DFT results

[r2SCAN+rVV10] CsLiPt in P63/mmc: E_f = -0.10 eV/atom
[an optimally tuned hybrid (PBE-based, with a spin-orbit correction)] ordered Ge0.5Si0.5O2 in I-4, #82: theoretical Eg^dir − Eg (optimally tuned hybrid) = 0.05 eV
[r2SCAN+rVV10] CdAs2 in I4122, #98: K0 = 48 GPa
[r²SCAN] Sr6Sn2OF in Fm-3m, #225: K0 = 41 GPa
[r2SCAN+rVV10] Cs2KBiBr6 in P-1, #2: ρ = 4.15 g/cm3, cohesive energy = 2.98 eV/atom
[r²SCAN] Rb2Sn2O3 in R-3m, #166: net magnetization = 0.00 Bohr magnetons per atom
[r2SCAN+U] RbTiCl4 in Cmcm: net magnetization = 0.00 Bohr magnetons per atom
[GGA-PBE] ZrCuSi2 in P4/nmm: volume = 15.6 Å³ per atom
[r2SCAN+U] CuCrCl4 in P4/mbm, #127: maximum local magnetic moment = 2.78 μ_B, magnetization = 0.19 T, E(lowest non-FM order) − E(FM) = 2 meV per magnetic atom
[GGA-PBEsol] ZrOS in R-3m, #166, compare: structure: PBEsol band gap = 2.05 eV
[GGA-PBE] ScRh4Al4Si4 in I4/mmm: ρ = 5.85 g/cm3, decomposition energy ΔEd (compound minus competing phases) = 172 meV/atom, cohesive energy = 5.17 eV/atom, total density of states (TDOS) at EF = 0.37 per eV per atom
[GGA-PBE] ScFeB4 in Cmmm, no spin: volume = 8.6 Å³ per atom
[Slack's formula on r2SCAN+rVV10's elastic constants] Ga2SnTeSe2 in P3m1, #156: lattice thermal conductivity at room temperature from the Slack model = 1.4 W/m·K
[GGA-PBEsol] tetragonal LiBO2, compare: mixture: V_PBEsol = 7.15 Å³ per atom, energy of formation ΔEf (GGA-PBEsol) = -2.468 eV/atom [observed: LiBO2 (P21/c): volume 9.26 Å³/atom (diffraction), formation enthalpy -1032.2 kJ/mol (298.15 K)]
[r²SCAN] CrWF6 in R-3, #148: maximum local magnetic moment = 2.64 μ_B, magnetization = 0.69 T, E(lowest non-FM order) − E(FM) = 15 meV per magnetic atom
[r²SCAN] Sc2Ti2As3 in I213, #199: E_f = -1.15 eV/atom